We ran DFT-LDA on tetragonal AgCuZnPbSe4 (I-4, No. 82) and found that its V/N is 24.1 Å3/atom.

When NiAs-type ScTe (P63/mmc) (-1.5% uniaxial strain along [11-20]) is calculated with TM, the V/N is 24.7 Å3/atom.

When tetragonal V3Mo5 (P4/mmm, No. 123) is calculated with BLYP, the V/N is 15.4 Å3/atom.

We ran r2SCAN meta-GGA on Sr2GeSe4 (Ama2) and found that its V/N is 29.4 Å3/atom. Experiment gives it a volume of 28.70 Å³/atom (diffraction).

We ran rVV10 on monoclinic CdHg3O4 (Pm, No. 6) and found that its V/N is 16.2 Å3/atom.

When Ba2Cu2STeSe (Cm) (+1% biaxial strain in the (001) plane) is calculated with r2SCAN+D3(BJ)-ATM, the V/N is 25.9 Å3/atom.

We ran r2SCANh on tetragonal KCdCl2Br (P4/mmm, No. 123) and found that its V/N is 29.5 Å3/atom.

When tetragonal B2AsP (P-4m2, No. 115) (m/n superlattice, m = 1, n = 1) is calculated with CHGNet 0.3.0 (machine-learned potential), the V/N is 12.7 Å3/atom.

When orthorhombic Ba2SrCaTe4 (Cmmm, No. 65) is calculated with PBEsol+D3(BJ), the V/N is 36.6 Å3/atom.

We ran SCAN+rVV10 on monoclinic Ca2Rh2Ag (C2/m, No. 12) and found that its V/N is 20.7 Å3/atom.

We ran vdW-DF2 on Nb4Co4Ga2BiSb (I-4) and found that its V/N is 18.2 Å3/atom.

We ran r2SCAN+rVV10 on trigonal Sn2PtSe6 (P-31m, No. 162) (+1.5% (0001) biaxial strain) and found that its V/N is 25.5 Å3/atom.

We ran DFT-LDA on tetragonal NbIrNiZn (I-4m2, No. 119) and found that its V/N is 13.4 Å3/atom.

When delafossite YCuO2 (R-3m, No. 166) (uniaxial strain ε = -1% along [11-20]) is calculated with PET-MAD-S 1.6+D3(BJ) (machine-learned potential), the V/N is 15.1 Å3/atom.

We ran PET-MAD-S 1.6 (machine-learned potential) on orthorhombic NH4At (Imm2, No. 44) (+2% (001) biaxial strain) and found that its V/N is 18.3 Å3/atom.

When orthorhombic Mg2MnHf3Ir6 (Immm, No. 71) is calculated with r2SCAN meta-GGA, the V/N is 15.9 Å3/atom.

We ran DFT (PBEsol) on corundum vanadium sesquioxide (+2% (11-20) biaxial strain) and found that its V/N is 9.6 Å3/atom. Experimentally, unstrained V2O3 (R-3c) has a volume of 9.86 Å³/atom (diffraction).

We ran HISS on B2NP (R3m) (-0.75% biaxial strain in the (0001) plane) and found that its V/N is 8.4 Å3/atom.

We ran rVV10 on trigonal HgCdTe2 (P3m1, No. 156) and found that its V/N is 32.3 Å3/atom.

We ran MACE-MPA-0 (machine-learned potential) on orthorhombic MgCdZn2 (Cmmm, No. 65) and found that its V/N is 18.7 Å3/atom.

When cubic VPt3 (Pm-3m, No. 221) (uniaxial strain ε = +2% along [111]) is calculated with MEAM (force field), the V/N is 14.5 Å3/atom. When unstrained VPt3 (Pm-3m) is measured, the volume is 14.49 Å³/atom (diffraction).

When trigonal Al3BP3Sb (P3m1, No. 156) (pressurized to 6 GPa) is calculated with TM, the V/N is 18.5 Å3/atom.

We ran DFT-LDA on half-Heusler TiNiSi and found that its V/N is 13.6 Å3/atom. Experiment gives TiNiSi (Pnma) a volume of 13.19 Å³/atom (diffraction).

When trigonal BaAl2C2 (P-3m1, No. 164) is calculated with PET-MAD-S 1.6 (machine-learned potential), the V/N is 15.3 Å3/atom.

We ran r2SCAN+SOC on orthorhombic HfNbC2 (Pmmn, No. 59) and found that its V/N is 11.8 Å3/atom.

When monoclinic BaAs2Bi (C2/m, No. 12) is calculated with DFT-LDA, the V/N is 29.6 Å3/atom.

When cubic Mg2NiAg (Fm-3m, No. 225) is calculated with r2SCAN+rVV10, the V/N is 15.7 Å3/atom.

We ran SevenNet-0 (machine-learned potential) on orthorhombic BaMgPt2In (F222, No. 22) and found that its V/N is 24.0 Å3/atom.

When rhombohedral Ag2Ga2SSe3 (R3m, No. 160) is calculated with BEEF-vdW, the V/N is 24.9 Å3/atom.

When tetragonal CsZn4P3 (P4/mmm, No. 123) (uniaxial strain ε = -1.2% along [001]) is calculated with r2SCAN meta-GGA, the V/N is 21.3 Å3/atom. Experimentally, unstrained CsZn4P3 (P4/mmm) has a volume of 21.56 Å³/atom (200 K, diffraction).

When hexagonal AuCoSe2 (P63/mmc, No. 194) is calculated with BLYP+U, the V/N is 22.0 Å3/atom.

When orthorhombic NiSn4 (Fmmm, No. 69) is calculated with DFT (PBEsol), the V/N is 23.2 Å3/atom.